compound & space group & theory & theoretical band gap [eV] & lab value \\
\hline
Zr3N2Se2Br2 & No. 164 & DD-r2SCANH with spin-orbit coupling & 0.88 & - \\
cesium silver bismuth chloride Cs2AgBiCl6 & No. 123 & HSEsol & 1.33 & Cs2AgBiCl6 (cubic double perovskite, Fm-3m): band gap 2.77 eV (powder, optical absorption) \\